First-principles data

- Cu2 Ir1 (space group P$\bar{3}$m1), -3% isotropic strain within the (0001) plane: CHGNet 0.3.0 (machine-learned potential) lowest ω$_{opt}$(Γ) (< 0 if imaginary) 68.84 cm-1
- cubic calcium titanium oxide (space group Pm$\bar{3}$m), optimized from a Cmmm geometry: r2SCAN volume 11 Å^3/atom [expt.: CaTiO3 (Pnma): volume = 11.17 Å³/atom (298 K, diffraction)]
- W2MoS5Se (space group Cm): GFN1-xTB (tight binding) electron effective mass 0.97 m_e
- N5 Ti3 V2 (space group R$\bar{3}$m), at 10 GPa: GFN1-xTB (tight binding) volume 8 Å^3/atom